- Tb2Ni2Zn [Immm], (001) face, no spin: r²SCAN electron work function 2.59 eV
- Ga12O17 [P63mc]: r²SCAN E_f -1.96 eV/atom
- Mg9W12(OH)2S24Cl16 [P3]: r²SCAN net magnetic moment μ 0.00 Bohr magnetons per atom
- Na2BaAl4Si4 [I4/mmm]: r²SCAN E_f -0.24 eV/atom
- BaSc2ZrS6 [C2/m]: DD-r²SCANH with spin-orbit coupling DD-r²SCANH E_g(min. direct) − E_g(fundamental) 0.66 eV
- V2Ga2C [P63/mmc]: r²SCAN shear modulus of elasticity 98 GPa, modulus of elasticity 243 GPa
- Ru5Al7Si [I4mm]: r²SCAN rms Fermi velocity 4.46 10⁵ m/s, unscreened plasma frequency along a 3.08 eV, plasma frequency ω_p along b 3.08 eV, ω_p,c 1.01 eV
- K4Ba(CN2)2S [I4/mmm]: r²SCAN E_f -0.78 eV/atom
- ScInSe3 [Cmc21]: r²SCAN+rVV10 ρ 4.95 g/cm³, decomposition energy ΔE_d (compound minus competing phases) 28 meV per atom, cohesive energy E_c 4.28 eV/atom
- Bi3SbTeSe3S4 [Cm], (001) face: r²SCAN+rVV10 surface energy per unit area 0.23 J/m^2
- ZnRe2O8 [P-3m1], (01-12) surface: r²SCAN (remark: perhaps lowered by a distortion) surface energy per unit area 0.17 J/m^2
- rutile-type OsO2: r²SCAN volume per atom 10.6 Å^3/atom [measured: volume = 10.75 Å³/atom (diffraction)]
- MoTc2Be [Fm-3m]: r²SCAN theoretical band gap E_g 0.00 eV
- Hf6Zn6N [Fd-3m], (110) surface: r²SCAN surface energy per unit area 1.97 J/m^2
- Sr4La3Pd17 [P-43m], V_Pd⁰: r²SCAN change in net magnetic moment per vacancy 0.00 μB
- ThCoC [P42/mmc]: r²SCAN net magnetic moment μ 0.00 Bohr magnetons per atom